NiMg4O5 (C2/m, No. 12) by DFT-PBEsol -> net magnetic moment 0.2 μB per atom
Ta3NbC (C2/m), (110) surface, 6.3 Å film by DFT-HSE06 -> density of states within about 0.2 eV of the Fermi level 0.557 states/eV per atom
cobalt(II) pyrovanadate(010) surface (C2/m, No. 12), 4.2 Å thick by DFT-PBEsol -> calculated band gap 0.0 eV
ZnSrF4(001) surface (I41/a, No. 88), 8.7 Å thick by DFT-r2SCAN -> electron affinity 2.6 eV
CsCNSe(010) surface (Pnma, No. 62), 12.7 Å thick by DFT-HSE06 -> calculated band gap 4.7 eV
GeSi5 (P2/c), neutral Si vacancy (site 2 of 3), 48-atom cell by DFT-HSE06 -> calculated widest gap near the Fermi level 0.246 eV, calculated gap between filled and empty levels 0.246 eV
CdBeSe2(010) surface (Pmc21, No. 26), 13.9 Å thick by PET-OMat-S (machine-learned potential) -> surface energy 0.3 J/m²
BiLa2Te(101) surface (I41/amd, No. 141), 11.6 Å thick by DFT-r2SCAN -> calculated band gap 0.0 eV
Cd4MgS3Te2(100) surface (I-4m2, No. 119), 4.3 Å thick by AM05 -> electron affinity 3.6 eV
GeBi2S4 (R-3m), sheet, 1 layer by DFT-r2SCAN -> ionization potential 6.2 eV
Rh2MnSc (P4/mmm, No. 123), Pt_{Rh}, on 1 of 16 sublattice sites by DFT-r2SCAN -> substitution energy -0.7 eV
W2CrS4Se2 (P3m1), neutral S vacancy (site 3 of 4), 36-atom cell, from the pure elements by PET-OMat-S (machine-learned potential) (remark: doubtful: it includes the strain energy of another functional's geometry) -> formation energy 3.2 eV
Hf8Ni4AsP3 (Cm) by HISS -> density of states within about 0.4 eV of the Fermi level 0.391 states/eV per atom
delafossite AgInO2 (R-3m), Ta substituting for Ag, 1 in 7 by DFT-PBEsol -> net spin moment of the cell 2 μB
Rh3Ta (P63/mmc, No. 194) by DFT-HSE06 -> calculated band gap 0.0 eV
pyrite-type palladium diselenide by DFT-PBEsol -> volume 19 Å³ per atom [experiment: PdSe2 (Pbca): volume = 21.20 Å³/atom (diffraction)]